Calculated properties

Formula	Symmetry	Functional	Remark	Highest Γ-point phonon frequency [cm^-1]	measured
Sn4As3	R-3m	r²SCAN0	without LO-TO splitting	184	Sn4As3 (R3m): highest zone-centre phonon 178 cm⁻¹ (single crystal, polarized Raman)
3C-SiC	F-43m	r²SCANh	without LO-TO splitting	808	highest zone-centre phonon 797.5 cm⁻¹ (3C (zinc blende), 292 K, FTIR reflectance)